Simulation summary

We ran PBE on PbB2SiO6 (R-3) (with the lattice vectors of PbB2GeO6) and found that its theoretical Eg is 4.07 eV.
When MgY2Te4 (P-6m2) (+2% (0001) biaxial strain, out-of-plane dimension fixed) is calculated with PBE, the theoretical Eg is 1.16 eV.
We ran HSE06@PBE on SiGeO4 (Cmmm) (+3% strain along the [001] axis, no transverse cell relaxation) and found that its theoretical Eg is 4.04 eV.
When AgCu2Sn (F-43m) is calculated with revPBE, the theoretical Eg is 0.00 eV.
We ran PBEsol on CsKSnF6 (P3m1) (with the lattice vectors of CsRbSnF6) and found that its theoretical Eg is 5.47 eV.
We ran PBEsol on Ba3HfTi2O9 (Cm) (biaxially strained by -0.75% in the (001) plane) and found that its theoretical Eg is 2.11 eV.
When WMo3Te8 (P-6m2) (+1% uniaxial strain along [1-100]) is calculated with HSE06@PBE, the theoretical Eg is 1.07 eV.
We ran PBE on rutile SnO2 (P42/mnm) and found that its theoretical Eg is 0.63 eV. In experiments on it, the band gap is 3.5 eV (n-type electrode).
When Mo2Ru2CN3 (P3m1) (pressure: 4 GPa) is calculated with LDA, the theoretical Eg is 0.00 eV.
We ran PBE+U on CdBeF4 (Cmmm) and found that its theoretical Eg is 3.67 eV.
We ran PBE on cubic WO3 and found that its theoretical Eg is 0.65 eV. Experiment gives WO3 (P21/c) a band gap of 2.75 eV.
When Li3SeS2 (P4/mmm) (at 20 GPa) is calculated with PW91, the theoretical Eg is 0.00 eV.
We ran HSE06 on ScTaO4 (P2_1) (biaxially strained by +4.5% in the (100) plane) and found that its theoretical Eg is 4.41 eV.
When NaGe3P3 (Pmc2_1) (biaxially strained by -3% in the (001) plane) is calculated with HSE03 (remark: doubtful: the step to a band edge, which was taken from another method's bands, may not hold here), the theoretical Eg is 1.59 eV. In the lab, unstrained NaGe3P3 (Pmc21) shows a band gap of 2.06 eV (powder, diffuse reflectance).
We ran PBEsol on Ag3Se2 (P-42_1m) (with the lattice vectors of Cu3Se2) and found that its theoretical Eg is 0.00 eV.
When h-BN (P63/mmc) (+2.4% uniaxial strain along [11-20]) is calculated with LDA, the theoretical Eg is 3.23 eV. Measurements on unstrained BN (hexagonal, P63/mmc) find a band gap of 5.8 eV (direct).
We ran vdW-DF on La2ScAlO6 (P4/mmm) (pressure: 3 GPa) and found that its theoretical Eg is 3.14 eV.
When beta-GaSe (P6_3/mmc) (biaxially strained by +0.8% in the (0001) plane) is calculated with HSEsol, the theoretical Eg is 1.43 eV. When unstrained GaSe (P63/mmc) is measured, the band gap is 2.0 eV.
When MgSnO2 (P4/nmm) is calculated with HSEsol, the theoretical Eg is 2.15 eV.
We ran r2SCAN on a sheet of VOBr (+2% biaxial strain in its plane) and found that its theoretical Eg is 0.30 eV.
When a nanosheet of SnSSe is calculated with PBEsol (remark: doubtful: the gap is so narrow that the bands may be crossed or inverted), the theoretical Eg is 0.12 eV.
We ran LDA on Ge3Ga2Te6 (R3m) (biaxially strained by +1% in the (0001) plane) and found that its theoretical Eg is 0.00 eV.
When BaAl2HfO6 (P4/mmm) is calculated with HSE06@PBE, the theoretical Eg is 3.81 eV.
We ran RPBE+SOC on LiWO2 (R-3m) and found that its theoretical Eg is 0.00 eV.
We ran PBEsol on NiO (R-3m) and found that its theoretical Eg is 0.70 eV. Experiment gives it a band gap of 3.5 eV (4 K, optical reflectivity).
We ran PBE0@PBE on YAlGa4N6 (Cm) and found that its theoretical Eg is 3.88 eV.
When ZrSnSe4 (P-3m1) is calculated with HSE06@PBE, the theoretical Eg is 1.01 eV.
We ran PBEsol on HfGeSiO6 (P2) and found that its theoretical Eg is 4.45 eV.
When B2S3 (R-3c) is calculated with HSE06@PBE, the theoretical Eg is 2.17 eV. Experiment gives B2S3 (phase not stated) a band gap of 3.7 eV.
We ran HSE06@PBE on MgZnO2 (Cm) and found that its theoretical Eg is 3.47 eV. Measurements on MgZnO2 (alloy, P63mc) find a band gap of 4.5 eV (film).
We ran PBEsol on Sc5AlN6 (C2/m) (biaxially strained by +2% in the (001) plane) (remark: doubtful: the gap is so narrow that the bands may be crossed or inverted) and found that its theoretical Eg is 0.10 eV.
When a sheet of HfSnS2Se2 is calculated with rev-vdW-DF2, the theoretical Eg is 0.00 eV.